DFT results

When AlB2-type TaB2 (P6/mmm) (-2% biaxial strain in the (11-20) plane) is calculated with GGA-PBE, the DOS near EF (about ±0.2 eV) is 0.324 states/eV per atom, the ⟨vF⟩ is 8.859 10⁵ m/s, the ΔE vs. the undeformed cell is 14.75 meV atom⁻¹ and the average in-plane stress (σxx + σyy)/2 (tensile > 0) is -13.57 GPa.

We ran GGA-PBEsol on cubic PdTiGe (F-43m, no. 216) (under an applied pressure of 5 GPa) (remark: without LO-TO splitting) and found that its maximum zone-center phonon frequency (no LO-TO splitting) is 266 cm^-1.

When rhombohedral YKS2 (R-3m, no. 166) is calculated with PET-OMAD-S (machine-learned potential), the average volume per atom is 25.0 Å^3/atom. Measurements on YKS2 (R-3m) find a volume of 25.54 Å³/atom (293 K, diffraction).

When α-Sn (Fd-3m) (+0.75% biaxial strain in the (110) plane) is calculated with PW91, the DOS near EF (about ±0.2 eV) is 0.090 states/eV per atom, the ΔE vs. the undeformed cell is 0.864 meV atom⁻¹ and the average in-plane stress (σxx + σyy)/2 (tensile > 0) is 0.519 GPa.

When tetragonal Al2RhTa (P4/mmm, no. 123) is calculated with DFT-LDA, the computed band-gap energy is 0.00 eV.

We ran PET-OMAD-S (machine-learned potential) on IrPd3 (Pm-3m) and found that its VRH shear modulus G is 94.40 GPa, its E_VRH is 248.6 GPa, its frequency of the highest optical mode at Γ in the computed cell is 230.0 cm^-1, its mixing enthalpy (reference states: Pd and Ir, both in space group Fm-3m) is 133.1 meV atom⁻¹, its Poisson's ratio (Hill) is 0.317 and its longitudinal sound velocity vl (polycrystalline) is 4.871 km/s.

When CaAl2Si2-type BaMg2As2 (P-3m1) is calculated with GGA-PBEsol, the lowest zone-center optical phonon frequency (negative if imaginary) is 91.52 cm^-1, the κl,avg (300 K) is 5.737 W m⁻¹ K⁻¹, the in-plane (⊥ c) lattice thermal conductivity at 300 K is 6.102 W m⁻¹ K⁻¹, the κL,c(300 K) is 5.007 W m⁻¹ K⁻¹ and the average κL at 300 K (isotopically pure) is 5.808 W m⁻¹ K⁻¹.

We ran DFT-LDA on tetragonal Li2ClF (P4/mmm, no. 123) (remark: doubtful: the cell and its end members may not have kept one structure) and found that its formation energy referenced to the Fm-3m phases of LiCl and LiF is 195.6 meV atom⁻¹.